Calculated properties

[HSE06@PBE] Cd2ZnTe3 (space group Imm2, No. 44), (100) surface, 4.5 Å thin film: calculated smallest direct gap = 2.809 eV
[HSE03] ordered Sn0.5Ge0.5SSe (space group P2/m, No. 10), free-standing 2D crystal, 2 monolayers: calculated smallest direct gap = 0.901 eV
[WC] BaZrS3 (barium zirconium sulfide) (space group P3m1, No. 156): calculated smallest direct gap = 1.464 eV [experiment: BaZrS3 (distorted perovskite, Pnma): band gap = 1.81 eV (ceramic, 300 K, photoluminescence)]
[LDA] ordered Sb2Se1.5Te1.5 (space group Pmn21, No. 31), free-standing 2D crystal, 2 monolayers (remark: doubtful): calculated smallest direct gap = 0.420 eV
[PBE0@PBE] Al2SeS (space group Pmn21), (100) surface, 7.5 Å film: calculated smallest direct gap = 3.132 eV
[GLLB-SC] ordered W0.5Mo0.5S2 (space group C2/m, No. 12): calculated smallest direct gap = 1.936 eV [experiment: W0.5Mo0.5S2 (alloy, P63/mmc): smallest direct gap = 1.92 eV (80 K, reflectance)]
[HSE] Mg3SSeTe (space group Imm2), (100) surface, 4.3 Å film (remark: doubtful: the cells may differ in a second way, such as a distortion that only some of them made, so their differences needn't come from the stated change): calculated smallest direct gap = 3.317 eV
[AM05] CuTaS3 (space group Pnma, No. 62), (001) surface, 11.7 Å thin film: calculated smallest direct gap = 0.346 eV [experiment: CuTaS3 (Pnma): optical gap = 1.0 eV (roughly, at an unstated temperature, by diffuse reflectance, on a powder)]
[GGA-PBE] RbTiPBr2 (space group P-6m2, No. 187), (11-20) surface, 4.2 Å thin film: calculated smallest direct gap = 0.581 eV
[GGA-PBEsol] ScAlO3 (scandium aluminate) (space group R3c, No. 161): calculated smallest direct gap = 4.889 eV
[GGA-PBE] ordered Hg0.5Zn0.5S0.75Se0.25 (space group P3m1, No. 156), (11-20) surface, 6.1 Å thin film: calculated smallest direct gap = 1.593 eV
[vdW-DF-C09] MgSiO3 (magnesium metasilicate), (100) slab, ~12 Å thick, indexed on the ordered crystal's axes: calculated smallest direct gap = 4.684 eV